{"compound": "ScHfP2", "space_group": "R-3m", "method": "LAK", "formation energy [eV per atom]": -1.48}
{"compound": "Cd2Al2O5", "space_group": "R3m", "method": "LDA", "remark": "doubtful: it includes the strain energy of another functional's geometry", "formation energy [eV per atom]": -2.28}
{"compound": "Pt2NiAl", "space_group": "P4/mmm", "method": "optB86b-vdW", "formation energy [eV per atom]": -0.67}
{"compound": "Rb2CdThSe4", "space_group": "P2/m", "method": "PBEsol", "formation energy [eV per atom]": -1.26}
{"compound": "ordered In0.5Ga0.5AlBSb3", "space_group": "Cm", "method": "r2SCAN+SOC", "remark": "doubtful: it includes the strain energy of another functional's geometry", "formation energy [eV per atom]": 0.14}
{"compound": "Zr4AsC2S", "space_group": "P-6m2", "method": "HSE06", "remark": "doubtful: it includes the strain energy of another functional's geometry", "formation energy [eV per atom]": -1.36}
{"compound": "ordered Ba2AsCl0.5Br0.5", "space_group": "P2/m", "method": "PBEsol", "formation energy [eV per atom]": -1.70}
{"compound": "Pb7SSe5Te", "space_group": "R3m", "method": "PBEsol", "formation energy [eV per atom]": -0.52}
{"compound": "Cs2Pb2I2Cl3Br", "space_group": "Amm2", "method": "BEEF-vdW", "formation energy [eV per atom]": -1.53}
{"compound": "La3InS", "space_group": "Pm-3m", "method": "HSE06", "formation energy [eV per atom]": -1.10}
{"compound": "In2Al5Sb4As3", "space_group": "R3m", "method": "r2SCAN", "formation energy [eV per atom]": -0.35}
{"compound": "Al5N2Sb3", "space_group": "Imm2", "method": "LDA", "remark": "doubtful: it includes the strain energy of another functional's geometry", "formation energy [eV per atom]": -0.42}
{"compound": "ordered InP0.8Sb0.2", "space_group": "I-4m2", "method": "PBEsol+D3(BJ)", "formation energy [eV per atom]": -0.09}
{"compound": "Ga5P2As2Sb", "space_group": "R3m", "method": "PBEsol", "formation energy [eV per atom]": -0.27}
{"compound": "Li2NbSbO6", "space_group": "R-3", "method": "HSE06", "formation energy [eV per atom]": -2.16}
{"compound": "CdHg2SeTe2", "space_group": "P3m1", "method": "r2SCAN", "formation energy [eV per atom]": -0.32}
{"compound": "NiZnGa", "space_group": "P42/mmc", "method": "SevenNet-0 (machine-learned potential)", "formation energy [eV per atom]": -0.30}
{"compound": "HfZrC", "space_group": "Pmn21", "method": "r2SCAN", "formation energy [eV per atom]": -0.73}
{"compound": "Au2AgZn", "space_group": "P4/mmm", "method": "rMS-RPBEl", "formation energy [eV per atom]": -0.17}
{"compound": "Mg4LaCd", "space_group": "P4/mmm", "method": "PET-OMAD-S (machine-learned potential)", "formation energy [eV per atom]": -0.11}
{"compound": "MgPt6Si", "space_group": "P4/mmm", "method": "LDA", "formation energy [eV per atom]": -0.52}
{"compound": "CdPb3S3Se", "space_group": "Pmmm", "method": "PBEsol", "formation energy [eV per atom]": -0.52}
{"compound": "ordered Sn0.5Ge0.25Si0.25", "space_group": "Fmm2", "method": "LDA", "remark": "doubtful: it includes the strain energy of another functional's geometry", "formation energy [eV per atom]": 0.20}
{"compound": "NbWIrCu", "space_group": "Pmm2", "method": "BEEF-vdW", "formation energy [eV per atom]": -0.09}
{"compound": "Mg2Sc2Cu4B", "space_group": "I4/mmm", "method": "r2SCAN+SOC", "formation energy [eV per atom]": -0.04}
{"compound": "Ti2Pt2NiCuZn2", "space_group": "P-4m2", "method": "LDA", "remark": "doubtful: it includes the strain energy of another functional's geometry", "formation energy [eV per atom]": -0.55}
{"compound": "ordered LiIn0.5Al0.5SeS", "space_group": "C2", "method": "PBEsol", "formation energy [eV per atom]": -1.03}
{"compound": "Ru2Si", "space_group": "Fm-3m", "method": "rev-vdW-DF2", "formation energy [eV per atom]": -0.03}
{"compound": "Ag3AuS2", "space_group": "R32", "method": "PBEsol", "formation energy [eV per atom]": -0.03}
{"compound": "KSbSe2", "space_group": "C2/c", "method": "r2SCAN", "formation energy [eV per atom]": -0.82}
{"compound": "CH2N4", "space_group": "P1", "method": "HSE06+D3(BJ)", "formation energy [eV per atom]": 0.15, "experimental value": "formation enthalpy 236 kJ/mol (quoted from the NIST WebBook)"}
{"compound": "SnPt2S2TeSe3", "space_group": "Cm", "method": "r2SCAN+D3(BJ)", "formation energy [eV per atom]": -0.50}